ordered YTa0.5Nb0.5O4 (#115), (100)-plane biaxial strain: -1.5% by PBEsol -> unit-cell edge length c 10.80 Å, theoretical density 5.626 g/cm^3, mean nearest-neighbour (NN) spacing 1.996 Å, shortest O nearest-neighbour distance 1.940 Å, distance from oxygen to the furthest atom in its first coordination sphere 2.139 Å, out-of-plane strain ε_⊥ for the (100) orientation 0.997 %
NaFeN (#186), (10-10)-plane biaxial strain: +0.5% by PBE -> unit-cell edge length c 9.922 Å, theoretical density 3.959 g/cm^3, mean nearest-neighbour (NN) spacing 2.066 Å, shortest Fe nearest-neighbour distance 1.797 Å, distance from iron to the furthest atom in its first coordination sphere 1.800 Å, out-of-plane strain ε_⊥ for the (10-10) orientation -0.345 %
Hg2GeSe4 (#82), (100)-plane biaxial strain: +1% by r2SCAN -> unit-cell edge length c 11.60 Å, theoretical density 6.816 g/cm^3, mean nearest-neighbour (NN) spacing 2.473 Å, shortest Ge nearest-neighbour distance 2.382 Å, distance from germanium to the furthest atom in its first coordination sphere 2.384 Å, out-of-plane strain ε_⊥ for the (100) orientation -1.111 %; vs observed: unstrained Hg2GeSe4 (low-temperature tetragonal, I-4): density = 7.241 g/cm³ (150 K, calculated from lattice parameters, X-ray); unstrained Hg2GeSe4 (tetragonal, low-temperature modification, I-4): c = 11.28 Å
GeSi3 (P3m1), +1% biaxial strain in the (10-10) plane by PBE -> unit-cell edge length c 6.510 Å, theoretical density 3.016 g/cm^3, mean nearest-neighbour (NN) spacing 2.396 Å, shortest Si nearest-neighbour distance 2.387 Å, distance from silicon to the furthest atom in its first coordination sphere 2.462 Å, out-of-plane strain ε_⊥ for the (10-10) orientation -0.423 %
tetragonal perovskite lead(II) titanate, (100)-plane biaxial strain: +3.6% by PBEsol (remark: doubtful) -> unit-cell edge length c 4.337 Å; vs observed: unstrained PbTiO3 (P4mm): a = 3.899, c = 4.15 Å (298 K, diffraction)
ordered Al0.5In1.5O3 (#146), (11-20)-plane biaxial strain: -1.6% by PBE -> unit-cell edge length c 14.03 Å, theoretical density 6.611 g/cm^3, mean nearest-neighbour (NN) spacing 2.001 Å, shortest O nearest-neighbour distance 1.910 Å, distance from oxygen to the furthest atom in its first coordination sphere 2.313 Å, out-of-plane strain ε_⊥ for the (11-20) orientation 1.307 %
TlSbO3 (#148) by PBE (remark: doubtful) -> unit-cell edge length c 24.83 Å; vs observed: a = 5.315, c = 21.514 Å (powder, X-ray diffraction)
Li2SrSnS4 (I-42m), +1.2% uniaxial strain along [100] by PBEsol -> unit-cell edge length c 7.789 Å, theoretical density 3.328 g/cm^3, mean nearest-neighbour (NN) spacing 2.497 Å, shortest Li nearest-neighbour distance 2.451 Å, distance from lithium to the furthest atom in its first coordination sphere 2.475 Å, ⟨ε_⊥⟩ -0.367 %; vs observed: unstrained Li2SrSnS4 (tetragonal, I-42m): a = 6.659, c = 7.918 Å, density = 3.296 g/cm³ (calculated from X-ray cell)
indium metal (#166) by PBE (remark: doubtful) -> unit-cell edge length c 7.436 Å
ZrMoN2 (R-3m), +1.5% uniaxial strain along [1-100] by PBE -> unit-cell edge length c 14.96 Å, theoretical density 8.016 g/cm^3, mean nearest-neighbour (NN) spacing 2.228 Å, shortest Zr nearest-neighbour distance 2.237 Å, distance from zirconium to the furthest atom in its first coordination sphere 2.251 Å, ⟨ε_⊥⟩ -0.536 %
LaScBiAlO6 (R3), -3.6% uniaxial strain along [1-100] by PBE -> unit-cell edge length c 14.02 Å, theoretical density 6.487 g/cm^3, mean nearest-neighbour (NN) spacing 2.028 Å, shortest Sc nearest-neighbour distance 2.062 Å, distance from scandium to the furthest atom in its first coordination sphere 2.242 Å, ⟨ε_⊥⟩ 1.149 %
TaMoN (P4/nmm), +1.6% uniaxial strain along [100] by PBE -> unit-cell edge length c 7.808 Å, theoretical density 12.78 g/cm^3, mean nearest-neighbour (NN) spacing 2.192 Å, shortest N nearest-neighbour distance 2.177 Å, distance from nitrogen to the furthest atom in its first coordination sphere 2.262 Å, ⟨ε_⊥⟩ -0.440 %; vs observed: unstrained TaMoN (Z phase, filled θ-CuTi type, P4/nmm): a = 3.081, c = 7.8 Å